When the (100) facet of tetragonal TaAgO$_{3}$ (8.3 Å slab) is calculated with DFT-HSE06, the theoretical minimum vertical band gap is 3.575 eV.
We ran DFT-r2SCAN on the (11-20) surface of BaMnWO6 (P312) (7.6 Å film) and found that its largest local magnetic moment (spin contribution) is 2.630 Bohr magnetons.
When the neutral rhodium self-interstitial in intermetallic Ba$_{5}$Rh$_{2}$Au (Fmmm) (supercell size: 32 atoms) is calculated with DFT (LDA), the density of states N(E) averaged over approximately E$_{F}$ ± 0.4 eV is 0.638 states/eV per atom.
We ran DFT-HSE06 on Fe substituting for Al (site 2 of 3) in In5Al3As8 (Cm) (1 in 6) and found that its theoretical maximum bandgap in the neighbourhood of the Fermi energy is 0.854 eV, its theoretical energy gap between occupied and unoccupied states is 0.854 eV, its total magnetic moment per cell is 5 Bohr magnetons and its largest local magnetic moment (spin contribution) is 3.823 Bohr magnetons.
We ran r2SCAN+D3(BJ) on the (100) surface of Be4B (P4/nmm) (8.3 Å film) and found that its theoretical electronic band gap is 0.00 eV.
We ran DFT-PBEsol on the (0001) facet of intermetallic Ir$_{3}$Cu$_{2}$ (R$\bar{3}$m) (10.7 Å slab) and found that its γ$_{surf}$ is 2.56 J m⁻².
When the (101) facet of intermetallic CaY$_{4}$Pt$_{5}$ (P4/mmm) (10.2 Å slab) is calculated with DFT-HSE06, the theoretical electronic band gap is 0.00 eV.
We ran DFT-HSE06 on a substitutional strontium impurity at the barium site (8-fold site) in Ba$_{2}$Zr$_{2}$O$_{5}$ (barium zirconium oxide) (P4/mmm) (substituted fraction x = 1/8) (remark: doubtful: the k-points may have missed a band edge, or a crossing of bands) and found that its theoretical energy gap between occupied and unoccupied states is 0.147 eV.
When intermetallic Ca$_{2}$LaRh (Cmcm) is calculated with DFT-PBEsol, the mean atomic volume is 30.2 A^3/atom.
We ran DFT-HSE06 on intermetallic Au$_{6}$Ag$_{5}$Cu (Immm) (remark: doubtful: it includes the strain energy of another functional's geometry) and found that its formation energy is -0.05 eV atom⁻¹.
We ran DFT-r2SCAN on the (010) facet of Sc$_{3}$SiTe$_{2}$ (C2/m) (6.0 Å slab) and found that its work function φ is 3.73 eV.
We ran DFT-HSE06 on the (110) facet of intermetallic SrCaAg$_{2}$ (P4/mmm) (5.3 Å slab) (remark: doubtful: it includes the strain energy of another functional's geometry) and found that its γ$_{surf}$ is 0.51 J m⁻².
When the (100) surface of CeTeCl (P4/nmm) (6.6 Å film) is calculated with DFT-PBEsol, the ⟨d$_{NN}$⟩ is 2.929 angstrom, the slab thickness d between the centres of the outermost atoms is 7.076 angstrom and the shortest interatomic distance is 2.760 angstrom.
We ran DFT-r2SCAN on a substitutional zinc impurity at the iridium site in IrO$_{2}$ (iridium oxide) (Pa$\bar{3}$) (substituted fraction x = 1/16) and found that its substitutional energy is -0.89 eV.
When a substitutional nitrogen impurity at the oxygen site in Cu$_{6}$InO$_{8}$ (copper indium oxide) (I4/mmm) (substituted fraction x = 1/16) is calculated with DFT (LDA) (remark: doubtful: it includes the strain energy of another functional's geometry), the substitutional energy is 2.89 eV.
We ran DFT-r2SCAN on a substitutional rhenium impurity at the copper site (site 1 of 2) in kesterite-type ZnCu$_{2}$GeS$_{4}$ (substituted fraction x = 1/10) and found that its cell length a is 5.328 angstrom, its c is 10.65 angstrom, its average distance from the dopant site to its 4 nearest neighbors is 2.247 angstrom and its relative change in mean atomic volume is 1.977 %.
We ran DFT-r2SCAN on DyBiV$_{2}$O$_{8}$ (dysprosium bismuth vanadium oxide) (I$\bar{4}$m2) and found that its net magnetization is 0.42 μB per atom.
We ran PBEsol+DMFT on intermetallic RhCo$_{6}$Pt (P4/mmm) and found that its largest screened d-shell local moment in the paramagnetic phase is 0.815 Bohr magnetons and its largest instantaneous d-shell moment m$_{inst}$ is 1.655 Bohr magnetons.
Measurements on bulk V2O5 (Pmmn) find a smallest direct gap of 2.3 eV (powder, diffuse reflectance). We ran SG4 on the (100) surface of alpha-V2O5 (Pmmn) (5.3 Å film) and found that its theoretical minimum vertical band gap is 2.523 eV.
When a substitutional aluminum impurity at the germanium site (site 1 of 13) in SnGe$_{13}$C$_{2}$ (Cm) (substituted fraction x = 1/39) is calculated with DFT-HSE06, the density of states N(E) averaged over approximately E$_{F}$ ± 0.4 eV is 0.081 states/eV per atom.
When intermetallic Hf$_{2}$Sn (I4/mmm) is calculated with mBEEF, the mean atomic volume is 21.0 A^3/atom.
We ran SevenNet-l3i5 (machine-learned potential) on intermetallic RuPd$_{3}$Ni$_{2}$ (P2/m) and found that its G$_{Hill}$ is 65.65 GPa, its VRH Young's modulus is 176.4 GPa, its VRH Poisson's ratio is 0.344, its v$_{L}$ (polycrystal) is 5.071 km/s, its transverse wave speed c$_{T}$ in a polycrystalline solid is 2.474 km/s and its Debye temperature Θ$_{D}$ from the average sound velocity is 344.4 K.
When a substitutional lead impurity at the silicon site in YCuSi (yttrium copper silicide) (P4/nmm) (substituted fraction x = 1/8) is calculated with r2SCAN+rVV10+SOC, the substitutional energy is 0.80 eV.
When the neutral palladium self-interstitial in intermetallic Ca$_{2}$ZrPd$_{9}$ (P4/mmm) (supercell size: 24 atoms) is calculated with DFT (LDA), the density of states N(E) averaged over approximately E$_{F}$ ± 0.4 eV is 0.658 states/eV per atom.
When NbFeP (niobium iron phosphide) (Pnma) is calculated with HISS, the density of states N(E) averaged over approximately E$_{F}$ ± 0.4 eV is 0.182 states/eV per atom.
When a substitutional barium impurity at the cesium site in Cs$_{2}$ThCl$_{6}$ (cesium thorium chloride) (Fm$\bar{3}$m) (substituted fraction x = 1/8) is calculated with DFT-r2SCAN, the cell length a is 10.76 angstrom, the average distance from the dopant site to its 12 nearest neighbors is 3.583 angstrom and the relative change in mean atomic volume is -1.934 %.
When a substitutional antimony impurity at the silicon site (site 2 of 2) in BeMgSi$_{2}$P$_{4}$ (I$\bar{4}$) (substituted fraction x = 1/10) is calculated with LAK (remark: doubtful: it includes the strain energy of another functional's geometry), the substitutional energy is 2.09 eV.
When a substitutional antimony impurity at the tellurium site (next to 3 Cd and 1 Mg) in Cd$_{3}$Mg$_{3}$S$_{4}$Te$_{2}$ (P3m1) (substituted fraction x = 1/8) is calculated with DFT-HSE06 (remark: doubtful), the theoretical maximum bandgap in the neighbourhood of the Fermi energy is 0.228 eV, the total magnetic moment per cell is 0.000 Bohr magnetons and the largest local magnetic moment (spin contribution) is 0.000 Bohr magnetons.
When a substitutional carbon impurity at the silicon site in Ge$_{5}$Si (P31m) (substituted fraction x = 1/6) is calculated with DFT-r2SCAN, the cell length a is 6.813 angstrom, the c is 6.468 angstrom, the average distance from the dopant site to its 4 nearest neighbors is 2.071 angstrom and the relative change in mean atomic volume is -2.767 %.
We ran PET-MAD-S 1.6 (machine-learned potential) on a neutral Sr vacancy (site 2 of 3) in Ba2Sr8Mg (P4/mmm) (33-atom cell, from the pure elements) and found that its E$_{f}$ is 0.86 eV.
When Bi substituting for Te in Hf2Se3Te (C2/m) (1 in 4) is calculated with r2SCAN+D3(BJ), the density of states N(E) averaged over approximately E$_{F}$ ± 0.4 eV is 0.181 states/eV per atom.
When a substitutional iron impurity at the cobalt site in BaCo$_{2}$P$_{4}$ (barium cobalt phosphide) (I4/mmm) (substituted fraction x = 1/8) is calculated with OFR2 (remark: doubtful: it includes the strain energy of another functional's geometry), the substitutional energy is 0.21 eV.